Computed values

Measurements on unstrained SnO (P4/nmm) find a band gap of 0.7 eV. When SnO (tin monoxide) in Pmn21, no. 31 (-1.5% (100) biaxial strain) is calculated with rev-vdW-DF2, the calculated band gap is 1.35 eV.